DFT results

r2SCAN+D3(BJ)-ATM run on tetragonal SnCdCu2Te4 in I-42m, point defect I_Te, 1 in 16 finished: substitution energy = 0.27 eV
DFT (PBEsol) run on hexagonal AlAgZr in P-62m finished: mean atomic volume = 18.3 Å³ per atom
DFT (PBEsol) run on tetragonal Al4Cu3Mn in P4/mmm, (110) facet, 4.1 Å film finished: net magnetic moment μ = 0.39 Bohr magnetons per atom
SCAN+rVV10 run on pyrite-type palladium diselenide, point defect Cd_Pd, 1 in 8 (remark: doubtful: it includes the strain energy of another functional's geometry) finished: substitution energy = -0.08 eV
AM05 run on triclinic Sn7GaSi6Ge10 in P1, far pair (remark: doubtful) finished: average DOS within approximately ±0.4 eV of the Fermi level = 0.122 states/eV per atom
HSE06+D3(BJ) run on trigonal Pd2Te2SeS in P3m1, nanosheet, 2 layers (remark: doubtful) finished: workfunction = 6.23 eV
HISS run on tetragonal CaSr3S4 in P4/mmm finished: calculated bandgap energy = 3.89 eV
MACE-MPA-0 (machine-learned potential) run on MoPt2Si3 in Pmc21 finished: mean atomic volume = 14.7 Å³ per atom [measured: volume 14.57 Å³/atom (293 K, diffraction)]
PET-OMat-S (machine-learned potential) run on monoclinic Ni2Pt2Ir3RuSi8 in Cm finished: frequency of the highest optical mode at Γ in the computed cell = 426.0 cm-1, ΔE_mix vs. Amm2 Ir2PtNiSi4 and Amm2 Ru2PtNiSi4 = -5.384 meV per atom
HSE06 hybrid DFT run on tetragonal ZnAg3Y4 in P4/mmm, (110) facet, 10.1 Å film finished: workfunction = 3.36 eV
optB88-vdW run on KHO in P21/c, (010) surface, 9.8 Å film finished: VBM depth below vacuum = 3.89 eV
r2SCAN meta-GGA run on orthorhombic chromium antimony triselenide in Pnma, point defect Ni_Cr, 1 in 8 finished: substitution energy = 1.76 eV
r2SCAN+SOC run on tetragonal Mo2Ta5 in I4/mmm, (101) facet, 9.6 Å film (remark: doubtful: it includes the strain energy of another functional's geometry) finished: γ_surf = 3.05 J m⁻²
HSE06 hybrid DFT run on Ni3In in P63/mmc, Mo substituting for In, 1 in 6 finished: average DOS within approximately ±0.4 eV of the Fermi level = 0.359 states/eV per atom, spin polarisation near the Fermi level = -3.16 %, total spin magnetic moment of the cell = 4.748 μ_B, maximum site-projected spin moment = 0.771 μ_B
AM05 run on tetragonal BaNa2SiSe4 in I-42m, (100) facet, 11.1 Å film finished: calculated lowest direct band-gap energy E_dir = 2.428 eV
WC run on hexagonal Al3Cr in P63/mmc, (0001) facet, 9.1 Å film finished: workfunction = 4.24 eV